Task: estimate the BEEF-vdW result for 3C-silicon carbide [F-43m].
Answer: cell length a 4.372 Å
Experimentally, it has a = 4.359 Å (3C, 300 K).

Q: What does revPBE+D3 give for HgIn2S4 [Fd-3m]?
A: The average volume per atom is 23.0 Å³ per atom.
In experiments on HgIn2S4 (Fd-3m), the volume is 22.57 Å³/atom (diffraction).

Q: What does an optimally tuned hybrid with spin-orbit coupling give for defect chalcopyrite HgIn2Te4 (based on the r²SCAN-rVV10 crystal structure)?
A: The computed energy band gap is 1.12 eV.
Experiment gives it a band gap of 0.86 eV (defect chalcopyrite, 298 K, structure assignment uncertain).

Q: What does evGW0 give for lithium gallium selenide [Pna2_1] (r2SCAN-optimized structure)?
A: The computed smallest direct band-gap energy Eg,dir is 3.97 eV.
Experiment gives it a band gap of 3.3 eV (powder, diffuse reflectance).

Q: What does B3LYP give for Ni2TaAl [Fm-3m]?
A: The average volume per atom is 13.4 Å³ per atom.

Q: What does r²SCANh give for cubic sodium chlorate?
A: The computed smallest direct band-gap energy Eg,dir is 7.29 eV.

Task: estimate the an optimally tuned hybrid with spin-orbit coupling result for chalcopyrite LiGaTe2 [I-42d] (on the r2SCAN+rVV10 structure).
Answer: computed energy band gap 2.71 eV
In the lab, LiGaTe2 (I-42d) shows a band gap of 2.31 eV (chalcopyrite).

Task: estimate the BEEF-vdW result for chalcopyrite TlCuSe2.
Answer: cell length a 6.027 Å and c-axis lattice parameter 12.154 Å
Experiment gives it a = 5.844, c = 11.65 Å (chalcopyrite, 298 K, low-temperature form).

Task: estimate the RPBE result for chalcopyrite ZnSiP2 [I-42d].
Answer: static relative permittivity 12.4
Measurements on it find a static permittivity of 11.2.

Task: estimate the r²SCAN0 result for Ti2GeC MAX phase [P6_3/mmc].
Answer: cell length a 3.049 Å and c-axis lattice parameter 12.924 Å
In the lab, it shows a = 3.07, c = 12.93 Å (MAX phase).

Q: What does revTPSS give for B2 cesium chloride?
A: The cell length a is 4.149 Å.
In experiments on it, a = 4.11 Å (CsCl type).

Q: What does B3LYP give for calcium magnesium silicide [Pnma]?
A: The computed energy band gap is 0.87 eV.
Experimentally, it has a band gap of 0.26 eV (photoemission).

Task: estimate the HSE06+D3 result for silver chromate [Pnma] (remark: D3 may have made this false).
Answer: cell length a 10.053 Å, lattice constant b 6.909 Å and c-axis lattice parameter 5.532 Å
In experiments on Ag2CrO4 (Pnma), a = 10.063, b = 7.029, c = 5.54 Å (diffraction, on the paper's own axes).

Task: estimate the DFT (PBEsol) result for hcp erbium.
Answer: isotropic shear modulus 30.8 GPa, E_iso 75.6 GPa, polycrystalline Poisson's ratio ν 0.227, c11 85.5 GPa, c12 24.4 GPa and c13 25.5 GPa
In the lab, it shows a shear modulus of 29.6 GPa (hcp), a Young's modulus of 73.4 GPa (hcp), a Poisson's ratio of 0.237 (hcp), a C11 of 86.34 GPa (hexagonal, single crystal, 298 K), a C12 of 30.5 GPa (hcp, single crystal, 298 K, adiabatic) and a C13 of 22.6 GPa (single crystal).

Task: estimate the DFT (PBEsol) result for B2 YAg.
Answer: enthalpy of formation -0.35 eV atom⁻¹
In experiments on YAg (Pm-3m), the formation enthalpy is -53.6 kJ/mol.

Q: What does QSGW with the vertex give for niobium pentabromide [P-1] (based on the r²SCAN-rVV10 crystal structure)?
A: The computed energy band gap is 3.26 eV.
Experimentally, NbBr5 (phase not stated) has a band gap of 2.0 eV.